Simulation summary

PBEsol gives monoclinic Sn₂BiTeSe₃ (C2, No. 5) a N(E) within ~0.4 eV of EF of 0.326 states/eV per atom.
CHGNet 0.3.0 (machine-learned potential) predicts that monoclinic Mg₂CdZnS₄ (Cm, No. 8) (at 1.5 GPa) has a volume of 22.5 Å3/atom.
r2SCAN predicts that cubic MnNbCo₄ (F-43m, No. 216) has an a-axis lattice constant of 6.671 angstrom, a calculated density of 8.581 g/cm³ and a mean nearest-neighbour distance of 2.487 angstrom.
When unstrained RhSn (P213) is measured, the volume is 16.92 Å³/atom (diffraction). PBEsol predicts that RhSn (Pnma) (-2.4% biaxial strain in the (100) plane) has a volume of 17.9 Å3/atom.
SCAN gives hexagonal HfNi₇ (P-6m2, No. 187) a total magnetic moment per atom of 0.31 μB per atom.
SCAN+rVV10 predicts that monoclinic CoCu₄Al₅ (C2/m, No. 12) has a calculated Eg of 0.00 eV.
SOGGA11-X gives monoclinic CuF₃ (C2/m, No. 12) (+4.5% shear strain between [010] and [001]) a calculated Eg of 5.62 eV.
HSE06 predicts that tetragonal NbPt₂Ni (I4/mmm, No. 139) has a frequency of the lowest Γ-point optical mode (negative values denote imaginary frequencies) of 119.8 cm-1.